First-principles data

Crystal & Symmetry & Case & Functional & Remark & Result & measured \\
\hline
aluminium antimonide & - & - & WC & doubtful: it includes the strain energy of another functional's geometry & total energy per atom referenced to the wurtzite (B4) structure -5.49 meV/atom & - \\
orthorhombic Zr3S4 & Cmmm & biaxial ε∥ = +3%, (100) plane & PBE & - & unit cell dimension a 7.175 Å; length of lattice vector b 10.50 Å; lattice constant c 3.775 Å; density ρ 4.692 g/cm3; average nearest-neighbour interatomic distance 2.614 Å; minimum first-shell coordination distance d_min of Zr 2.604 Å & - \\
trigonal SnPb2S3 & P-3m1 & at 2 GPa & PET-OMAD-S (machine-learned potential) & - & cell volume per atom 24.2 Å³/atom & - \\
trigonal PbVCSn & P3m1 & - & PW91 & - & net spin moment 0.40 Bohr magnetons per atom & - \\
rhombohedral TiCrSiN & R3m & biaxial ε∥ = +2%, (0001) plane & MACE-MPA-0 (machine-learned potential) & - & cell volume per atom 11.7 Å³/atom & - \\
GeSi2O6 & C2 & - & HSE06@PBE & - & calculated band gap 6.30 eV & - \\
InTe & Fm-3m & at 2 GPa & PET-OMat-S (machine-learned potential) & - & cell volume per atom 29.8 Å³/atom & InTe (Fm-3m) at ambient pressure: volume = 29.22 Å³/atom (diffraction) \\
trigonal Mo2SeTe3 & P3m1 & - & PBEsol & - & calculated minimum direct energy gap 0.837 eV & - \\
L12 Ni3Ge & Pm-3m & - & LDA & - & E_f -0.31 eV/atom & formation enthalpy = -117 kJ/mol \\
2H-germanium & - & biaxial ε∥ = +1.2%, (0001) plane & PBEsol & - & unit cell dimension a 4.054 Å; lattice constant c 6.580 Å; density ρ 5.151 g/cm3; average nearest-neighbour interatomic distance 2.477 Å; minimum first-shell coordination distance d_min of Ge 2.477 Å; distance from germanium to the furthest atom in its first coordination sphere 2.478 Å & Ge (P63/mmc): a = 3.986, c = 6.577 Å (nanostructure, synchrotron X-ray diffraction); unstrained Ge (diamond cubic, Fd-3m): density = 5.323 g/cm³ (293 K) \\
rhombohedral silver chromium disulfide & R3m & - & PW91 & - & cell volume per atom 18.6 Å³/atom & volume = 17.93 Å³/atom (4 K, diffraction) \\
orthorhombic LiCsO & Cmcm & - & rSCAN & doubtful: it includes the strain energy of another functional's geometry & E_f -1.44 eV/atom & - \\
orthorhombic AlGa2In3As6 & C222 & - & PBEsol & - & E_f -0.26 eV/atom & - \\
rhombohedral GeSi9 & R3m & biaxial ε∥ = -1.5%, (0001) plane & Tersoff (force field) & - & strain-induced change in total energy 6.136 meV/atom; direction-averaged in-plane stress σip (positive for tension) -3.285 GPa & - \\
monoclinic NbZrGe2Si2 & C2 & - & optB88-vdW & - & DOS near EF (about ±0.2 eV) 0.301 states/eV per atom & - \\
orthorhombic lead zirconate titanate 50/50 & Pmm2 & +2% strain along [001], no Poisson relaxation & PBE & - & calculated minimum direct energy gap 2.395 eV & - \\
tetragonal Zr4CAs4 & I4/mmm & at 1 GPa & PBEsol & - & volume change -1.180 % & - \\
Ga3AlO6 & Cm & -2% uniaxial strain along [001] & LDA & - & calculated minimum direct energy gap 2.704 eV & Al0.5Ga1.5O3 (alloy, monoclinic beta, C2/m): band gap = 5.15 eV (film, XPS energy loss onset) \\
monoclinic NbTaAl2O8 & Cm & biaxial ε∥ = -2%, (001) plane & HSE06@PBE & - & calculated minimum direct energy gap 5.385 eV & - \\
hexagonal tungsten silicide & - & - & PBE & - & density ρ 9.731 g/cm3; average nearest-neighbour interatomic distance 2.581 Å; unit cell dimension a 4.619 Å; lattice constant c 6.650 Å; average W-site bond length (10 nearest neighbors) 2.637 Å & density = 10.12 g/cm³ (CrSi2 type (C40), X-ray density), a = 4.614, c = 6.414 Å (hexagonal) \\
anti-rutile dititanium nitride & - & - & LDA & - & DOS near EF (about ±0.2 eV) 0.480 states/eV per atom & - \\
tetragonal NiPd2MoGe2 & P-4m2 & biaxial ε∥ = -0.8%, (100) plane & r2SCAN & - & lattice constant c 6.714 Å; density ρ 9.596 g/cm3; relative change in the (100) interplanar spacing 1.298 % & - \\
orthorhombic NbRuO4 & Cmmm & - & PBEsol & without LO-TO splitting & maximum zone-center phonon frequency (no LO-TO splitting) 688 cm^-1 & - \\
rutile germanium(IV) oxide & - & - & LAK & - & calculated minimum direct energy gap 2.452 eV & optical gap = 5.35 eV (rutile, direct-allowed transition) \\